Computed values

formula, space group, functional, result, lab value
BaSc2O4, C2/c, r2SCAN, volume 14.0 Å³/atom, volume 14.01 Å³/atom (diffraction)
alpha-osmium tetraphosphide, -, r2SCAN+rVV10, magnetic moment 0.00 μB/atom, -
ordered Zr₀.₅Ti₀.₅S₃, Pm, vdW-DF-cx, volume 19.3 Å³/atom, -
palladous chloride, C2/m, HSE06 with spin-orbit coupling, excess of the least direct gap over the band gap by HSE06 with spin-orbit coupling 0.54 eV; narrowing of HSE06's band gap by spin-orbit coupling 0.01 eV, -